Computed values

HgZn₂In₄Se₉ in C2 | HSE06 | computed smallest direct band-gap energy Eg,dir 1.69 eV
LuGa3O6 in P21/c | r2SCAN | ρ 6.79 g cm⁻³ | energy above the convex hull of competing phases 66 meV/atom | cohesive energy of the solid 5.48 eV atom⁻¹
MnV₁₁N₆ in Cm | r2SCAN | V/N 10.4 A^3/atom
Ba3TiN3 in P63/m | r2SCAN | ΔEf -0.96 eV atom⁻¹
Na2FeAlMo2O10 in P-1 | r2SCAN+U | bulk modulus B 66 GPa
GdFeO3-type BiRhO₃ | r2SCAN | shear modulus 68 GPa | Young's modulus E 182 GPa
Nb₄Mn₂Be₅Si in Amm2 | r2SCAN | ρ 6.05 g cm⁻³ | energy above the convex hull of competing phases 91 meV/atom | cohesive energy of the solid 4.93 eV atom⁻¹ | DOS at EF 0.58 per eV per atom
AcNbO₄ in P2/c | HSE06 | computed Eg 5.03 eV
BeSi2Sb2 in Cmc21 | r2SCAN+rVV10 | ρ 4.39 g cm⁻³ | energy above the convex hull of competing phases 60 meV/atom | cohesive energy of the solid 3.76 eV atom⁻¹
InV₃O₈ in C2 | r2SCAN+U | ρ 4.31 g cm⁻³ | energy above the convex hull of competing phases 12 meV/atom
Fe₂SBr₂ in Cm | r2SCAN+rVV10 | maximum local moment m_max 3.33 Bohr magnetons | magnetisation μ0M 0.00 T | energy by which FM order is favored over the best competing order -114.3 meV per magnetic atom
Fe6Sn in R-3m | r2SCAN | V/N 12.9 A^3/atom
Hf3TaGaSi in C2 | HSE06 | computed Eg 0.00 eV
LaFe₃O₆ in Ia3̄ | a learned potential, on a structure that the potential relaxed and DFT didn't | volume after relaxation with a machine-learning interatomic potential instead of DFT 12.60 A^3/atom | energy of formation ΔEf from a machine-learned interatomic potential at the geometry optimized with that potential rather than DFT -2.131 eV atom⁻¹ | MLP-predicted formation energy with respect to competing phases for a structure relaxed by the MLP only, without DFT 183 meV/atom
CoWO₃(SeO₄) in Pmmn | r2SCAN+U+rVV10 | ρ 5.60 g cm⁻³ | energy above the convex hull of competing phases 49 meV/atom
SrMo₂O₆ in P4/mmm | r2SCAN | V/N 13.0 A^3/atom
Fe2GeO5 in Pbam | HSE06 | computed Eg 3.72 eV
Ga₄SnSb₂Te in I4̄2m | r2SCAN+rVV10 | net spin moment 0.00 Bohr magnetons per atom
Li₂TcCl₆ in P3̄1m | r2SCAN | shear modulus 18 GPa | Young's modulus E 46 GPa
Co2Mn2Si3PN8 in P-4 | r2SCAN | ρ 4.64 g cm⁻³ | energy above the convex hull of competing phases 68 meV/atom | cohesive energy of the solid 5.22 eV atom⁻¹
HgZnS₂ in Pna2₁, (210) slab | r2SCAN+rVV10 | specific surface energy 0.46 J m⁻²
Be4SiP4 in P63mc | r2SCAN | ΔEf -0.26 eV atom⁻¹
magnesium silicofluoride in R3̄ | HSE06 | computed Eg 10.41 eV
L12 Fe3Pt in Pm-3m | r2SCAN | maximum local moment m_max 3.11 Bohr magnetons | magnetisation μ0M 2.08 T | absolute DOS spin polarization at EF 77 % | energy by which FM order is favored over the best competing order 118 meV per magnetic atom; vs measured: ordered moment 2.7 μB (Cu3Au type, for Fe, 4.2 K, atomically ordered), saturation moment per atom 2.15 μB